With DFT-r2SCAN, we obtain for Ta₃AlC₂ (P6₃/mmc) (under uniaxial strain of +1% in the [11̄00] direction) a density of electronic states g(E) within roughly 0.4 eV on either side of the Fermi level of 0.181 states/eV per atom, an E_strain of 1.637 meV/atom and a σ (uniaxial, tension positive) of 3.973 GPa.

Calculations on CdZrZn₂ (P4/mmm) (in the MgZrZn₂ lattice) with DFT-r2SCAN yield an in-plane ρλ product of 12.28 10⁻¹⁶ Ω m² and a ρ × λ parallel to the c axis of 13.34 10⁻¹⁶ Ω m².

With DFT (LDA), we obtain for TiRu₃C (Pm3̄m) a density of electronic states g(E) within roughly 0.2 eV on either side of the Fermi level of 0.279 states/eV per atom.

Calculations on Zn2SnSe4 (P-42m) with r2SCAN+D3(BJ)-ATM (remark: doubtful) yield an ε(0) of 10.5.

With HSEsol, we obtain for In₂Al₃P₂Sb₃ (R3m) a theoretical bandgap energy of 0.26 eV.

With r2SCAN-L, we obtain for RuNiGe₂ (P4/mmm) a density of electronic states g(E) within roughly 0.2 eV on either side of the Fermi level of 0.524 states/eV per atom and an average Fermi velocity of 4.090 10⁵ m/s.

With PBEsol on HSE06 bands + spin-orbit coupling, we obtain for CaMgSe2 (R3m) a μn (directional avg., T = 300 K) of 21.13 cm²/(V s), an electron mobility in the ab plane at 300 K of 25.95 cm²/(V s), an electron mobility μe in the c direction at 300 K of 11.51 cm²/(V s), a p-type carrier mobility at 300 K (orientational average) of 27.71 cm²/(V s), a basal-plane hole mobility at 300 K of 12.86 cm²/(V s) and an out-of-plane (c-axis) hole mobility at 300 K of 57.39 cm²/(V s).

With DFT-r2SCAN, we obtain for AuCd₂Ga (R3m) (in the AuIn₂Ga lattice) a density of electronic states g(E) within roughly 0.2 eV on either side of the Fermi level of 0.375 states/eV per atom, an average Fermi velocity of 10.13 10⁵ m/s, an isotropically averaged Drude plasma energy of 7.113 eV, an in-plane Drude plasma frequency of 7.047 eV, a bare c-axis plasma frequency ωp,c of 7.243 eV and a direction-averaged resistivity scaling figure of merit (ρ0λ) of 11.13 10⁻¹⁶ Ω m².

Calculations on BaBeGeO₄ (Cm) with DFT-PBEsol yield a hole effective mass mh* harmonically averaged over directions of 2.153 mₑ.

With rVV10, we obtain for Hf₂TiS₆ (P3̄m1) (-1% biaxial strain parallel to (0001)) a lowest optical-branch frequency at the BZ center (negative for an imaginary mode) of -73.42 cm⁻¹.

With PBEsol+DMFT, we obtain for NbVCo10 (C2/m) a highest long-lived on-site d-electron moment in the paramagnetic (PM) phase of 0.574 Bohr magnetons, a highest instantaneous on-site magnetic moment of the d electrons of 1.894 Bohr magnetons and a ratio of the quasiparticle effective mass to the band mass of 1.845.

Experiment gives CrSi2 (P6222) a highest zone-centre phonon of 456 cm⁻¹ (the highest Raman-active mode, at 295 K, by Raman spectroscopy, on a single crystal). With PET-MAD-S 1.6 (machine-learned potential), we obtain for C40 CrSi₂ (ε_biax = -3% in the (0001) plane, all other strains zero) (remark: without LO-TO splitting) a highest phonon wavenumber at q = 0 (without LO–TO splitting) of 508 cm⁻¹.

With DFT-r2SCAN, we obtain for ScZrN (P6̄m2) (+1.5% biaxial strain parallel to (112̄0)) a density of electronic states g(E) within roughly 0.2 eV on either side of the Fermi level of 0.342 states/eV per atom, an E_strain of 6.009 meV/atom and an avg. in-plane stress (+ = tension) of 3.890 GPa.

With DFT-HSE06, we obtain for Cd₂MgS₂Te (P3m1) a theoretical bandgap energy of 1.01 eV.

With AM05, we obtain for LiScAuIn (F4̄3m) a heat of formation of -0.63 eV atom⁻¹.

Calculations on Ag3Te2 (P-3m1) with PET-OMAD-S (machine-learned potential) yield a lowest optical-branch frequency at the BZ center (negative for an imaginary mode) of 65.69 cm⁻¹.

As measured, unstrained TaC (Fm-3m) has a volume of 11.04 Å³/atom (diffraction). With DFT-HSE06, we obtain for B1 TaC (-1% biaxial strain parallel to (110)) an atomic volume of 10.9 Å3/atom.

With TPSSh, we obtain for CO₂ (P4₂/mnm) a theoretical lowest direct band-gap energy E_dir of 8.402 eV.

With BLYP, we obtain for Be₂GeSiAs₄ (I4̄) an electron effective mass of 0.32 mₑ.

Calculations on In₃GaP₃Sb (Pmm2) with DFT-PBEsol yield a heat of formation of -0.16 eV atom⁻¹.

Calculations on V2Ru3Zn (P4/mmm) with DFT-PBEsol yield a bulk modulus B of 246 GPa.

Calculations on Ti2WMoC4 (P2/m) with r2SCAN-L (remark: doubtful: it includes the strain energy of another functional's geometry) yield a heat of formation of -0.55 eV atom⁻¹.

Calculations on CdZn₃S₃Se (R3m) with DFT-PBEsol yield an atomic volume of 21.3 Å3/atom.

Calculations on ReO3-type CaZrF₆ (+1.6% biaxial strain parallel to (001)) with DFT-r2SCAN yield an atomic volume of 20.0 Å3/atom.

With DFT-HSE06, we obtain for Hf₃TiRh₄Bi₄ (P4̄3m) a theoretical lowest direct band-gap energy E_dir of 1.143 eV.

Calculations on Sc₃Pd₂Ni (P4/mmm) with DFT-HSE06 yield a bulk modulus B of 115 GPa.

Calculations on Al₄PAs₂Sb (R3m) with SOGGA yield a lowest optical-branch frequency at the BZ center (negative for an imaginary mode) of 44.83 cm⁻¹.

Calculations on Mg3SnS4 (P4/mmm) with DFT-r2SCAN yield a density ρ of 3.376 g/cm^3, a mean nearest-neighbor separation of 2.589 Å, a lattice constant a of 3.837 Å, a lattice constant c of 10.69 Å and an average of the 6 shortest interatomic distances from the Mg site of 2.684 Å.

With DFT-r2SCAN, we obtain for Zr₂VZn (P4/mmm) (in the Ti₂VZn lattice) a density of electronic states g(E) within roughly 0.2 eV on either side of the Fermi level of 1.004 states/eV per atom, an average Fermi velocity of 3.429 10⁵ m/s, an isotropically averaged Drude plasma energy of 5.358 eV, an in-plane Drude plasma frequency of 5.731 eV, a bare c-axis plasma frequency ωp,c of 4.520 eV and a direction-averaged resistivity scaling figure of merit (ρ0λ) of 7.551 10⁻¹⁶ Ω m².

Calculations on Mo₃As (Pm3̄n) with DFT-HSE06 yield a heat of formation of -0.04 eV atom⁻¹.

Calculations on TiZnNi₆ (Cmmm) (in the ZrTiNi₆ lattice) with r2SCAN+rVV10 yield a density of electronic states g(E) within roughly 0.2 eV on either side of the Fermi level of 1.008 states/eV per atom, a DOS spin polarization near EF of -60.54 % and a max. atomic spin moment ms of 0.551 Bohr magnetons.

Experiment gives unstrained Lu2V2O7 (pyrochlore, Fd-3m) a saturation moment per atom of 0.169 μB (4.2 K). Calculations on pyrochlore Lu₂V₂O₇ (+2.4% axial strain along [110] at fixed cross-section) with DFT-PBEsol yield a magnetization M of 0.18 μB/atom.